First-principles data

At the PBEsol+D3 level, the (100) surface of Al2NP (P-4m2) (8.9 Å film) shows a VBM depth below vacuum of 4.65 eV. At the GGA-PBEsol level, monoclinic ZnCdBe2Te4 (Cm) shows a ΔHf of -0.34 eV per atom. According to GGA-PBEsol, monoclinic Cr5Te3S5 (Cm) has a net magnetization of 1.07 Bohr magnetons per atom. At the GGA-PBEsol level, In substituting for Sn in SnSi3Ge4 (R3m) (1 in 4) shows a unit-cell edge length a of 4.000 Å, a lattice parameter c of 39.85 Å, a doped-site bond distance d_avg, averaged over the 4 nearest neighbours of 2.558 Å and a volume change per atom of -0.333 %. According to r²SCAN+rVV10, cubic ScTh3 (Pm-3m) has a volume of 30.4 Å3/atom. According to LAK, a substitutional I impurity at the Te site (site 2 of 3) in tetragonal Zn3Cd2Te5 (I-4m2) (20% I) has a largest local magnetic moment (spin contribution) of 0.216 μB. At the GGA-PBE level, a sheet of W2S3Se (Cm) (2 layers) (remark: doubtful) shows a VBM depth below vacuum of 5.53 eV. According to GGA-PBE, a neutral missing Ga atom (site 2 of 3) in rhombohedral Al2Ga3As5 (R3m) (40-atom cell, from the pure elements) has a ΔEf of 3.25 eV. According to PBE+D3(BJ), a 2D sheet of rhombohedral BiI3 (2 layers) has a me* of 0.35 m_e. According to r²SCAN+rVV10, a neutral missing Zn atom (site 3 of 3) in trigonal ZnMgO2 (P3m1) (48-atom cell) has a net spin magnetisation per cell of 2 μB and a largest local magnetic moment (spin contribution) of 0.276 μB. Measurements on Ti (P63/mmc) find a mean surface energy of 1.7 J/m². At the GGA-PBE level, the (0001) surface of alpha-Ti (P63/mmc) (11.6 Å film) shows a surface energy σ of 1.94 J/m2. At the GGA-PBEsol level, the (010) monoclinic CSi4 surface (C2/m) (7.0 Å film) shows an average DOS within approximately ±0.2 eV of the Fermi level of 0.160 states/eV per atom. According to GGA-PBEsol, the (001) orthorhombic ZrAs2 surface (Pnma) (9.0 Å film) has a vacuum work function of 4.33 eV. At the HSE06@PBE level, Al2AsSb (P3m1) shows a calculated band gap of 0.93 eV. At the PBE0@PBE level, the (010) orthorhombic SiGe surface (Ama2) (5.5 Å film, hydrogen-capped) shows a calculated smallest valence-to-conduction band gap at the same k-point of 3.328 eV. According to r²SCAN, P substituting for Ge (site 4 of 4) in Ge2Si5 (Imm2) (1 in 8) has a substitutional energy of 0.33 eV. In experiments on AlSb (F-43m), the volume is 28.86 Å³/atom (diffraction). At the GGA-PBE level, wurtzite AlSb (P63mc) shows a volume of 30.1 Å3/atom. According to GGA-PBE, a substitutional C impurity at the N site (site 3 of 4) in rhombohedral In5ScN6 (R3) (1 in 12) has a net spin magnetisation per cell of 1 μB and a largest local magnetic moment (spin contribution) of 0.662 μB. According to AM05, a neutral Si vacancy (site 1 of 2) in SiO2 (P-1) (36-atom cell) (remark: doubtful: differences from other cells or methods may come from unequal k-meshes, smearings or other settings) has a largest local magnetic moment (spin contribution) of 0.903 μB. At the r²SCAN level, Cl substituting for O in La6In2CO (P4/mmm) (1 in 4) (remark: doubtful: it includes the strain energy of another functional's geometry) shows a substitutional energy of 3.07 eV. At the PET-OMat-S (machine-learned potential) level, a neutral P vacancy (site 4 of 4) in Al3P2As (P1) (24-atom cell, from the pure elements) shows a ΔEf of 3.90 eV. According to revTPSS, a substitutional Si impurity at the N site (next to 4 In and 2 Y) in cubic In3YN4 (Pm-3m) (1 in 16) has an average DOS within approximately ±0.4 eV of the Fermi level of 0.183 states/eV per atom. According to DFT-LDA, a 2D sheet of rhombohedral CrCl3 (R-3) (2 layers) has a largest local magnetic moment (spin contribution) of 2.693 μB. At the PBEsol+D3(BJ) level, neutral Se on the Sb site (next to 1 Se and 5 Te) in a sheet of BiSb3Se3Te3 (20-atom cell, from the pure elements) (remark: doubtful: it includes the strain energy of another functional's geometry) shows a ΔEf of 1.28 eV.